DFT results

Formula & Space group & Case & Method & Remark & Volume per atom [Å3/atom] & measured \\
\hline
α-Ge & - & - & PET-OMat-S (machine-learned potential) & - & 24.0 & volume = 22.63 Å³/atom (diffraction) \\
BeAg4O6 & R-3m & - & optB88-vdW & - & 14.6 & - \\
Bi₂ZrWO₈ & C2 & - & DFT-PBEsol & - & 13.2 & - \\
W₄GeSi₇ & Pm & +1.6% (001) biaxial strain & DFT-PBE & - & 14.3 & - \\
Sb₄S₃Te₃ & Immm & at a pressure of 8 GPa & SCAN & - & 23.6 & - \\
ScPb₂NbO₆ & Amm2 & - & DFT-PBEsol & - & 13.7 & - \\
gamma-FeSi₂ & - & - & DFT-PBEsol & - & 12.7 & FeSi2 (P4/mmm): volume = 12.47 Å³/atom (diffraction) \\
PbSnO3 & Pm-3m & at 5 GPa & DFT (r2SCAN) & - & 13.1 & PbSnO3 (Fd-3m) at ambient pressure: volume = 15.39 Å³/atom (diffraction) \\
AgCuAl₂S₄ & I4̄ & - & MACE-MPA-0 (machine-learned potential) & - & 20.2 & - \\
Cu3NbSe3S & R3m & - & DFT-PBE & - & 22.9 & - \\
marcasite-type OsP2 & Pnnm & +0.8% uniaxial strain along [010] & CHGNet 0.3.0+D3(BJ) (machine-learned potential) & - & 14.4 & unstrained OsP2 (Pnnm): volume = 14.45 Å³/atom (120 K, diffraction) \\
Sc4InN5 & C2/m & +2% uniaxial strain along [100] & DFT-PBEsol & - & 11.6 & - \\
Co₃Pd₃In₂Bi₂ & Pmm2 & -1% (010) biaxial strain & PET-OMat-S (machine-learned potential) & - & 18.4 & - \\
Tl2Ga2SeTe3 & Pmm2 & at 4.5 GPa & DFT (r2SCAN) & - & 26.1 & - \\
wurtzite AlSb & P6₃mc & - & DFT-PBE & - & 30.1 & AlSb (F-43m): volume = 28.86 Å³/atom (diffraction) \\
Pb₃P₂As₄I₄ & P3m1 & - & rev-vdW-DF2 & - & 35.5 & - \\
CsO₃Cl & R3m & +0.75% (112̄0) biaxial strain & PBE+D3(BJ) & - & 20.8 & unstrained CsO3Cl (R3m): volume = 19.67 Å³/atom (298 K, diffraction) \\
V4S3Se3Te2 & Pm & - & PBE+D3(BJ) & - & 19.2 & - \\
HgZnS2 & R3m & - & AM05 & - & 22.2 & - \\
NbMnCoAl & F-43m & -0.5% biaxial strain in the (001) plane & DFT-PBEsol & - & 12.7 & - \\
W₄ZrN₅ & I4/m & at a pressure of 3 GPa & DFT-PBEsol & - & 10.5 & - \\
SnSi₃C₄ & P3m1 & -3% (0001) biaxial strain & LAK & - & 11.2 & - \\
TiGeO₄ & F4̄3m & at a pressure of 3 GPa & DFT-PBEsol & - & 22.4 & - \\
full-Heusler MnFe₂Ge & - & - & DFT-PBE & not the ground state & 11.5 & - \\